Simulation summary

tetragonal thallium aluminum selenide (TlAlSe2) (space group I4/mcm) | DFT-PBE | mean atomic volume: 27.4 Å3/atom
Y2GaVO7 (space group Cm), -0.75% uniaxial strain along [010] | SevenNet-l3i5 (machine-learned potential) | mean atomic volume: 14.9 Å3/atom
cubic MnAu intermetallic (space group Pm-3m) | PET-OMat-S (machine-learned potential) | mean atomic volume: 16.6 Å3/atom
zabuyelite (Li2CO3) (space group C2/c), +1.6% biaxial strain in the (001) plane | SevenNet-0 (machine-learned potential) | mean atomic volume: 10.4 Å3/atom; vs measured: unstrained Li2CO3 (C2/c): volume 9.74 Å³/atom (diffraction)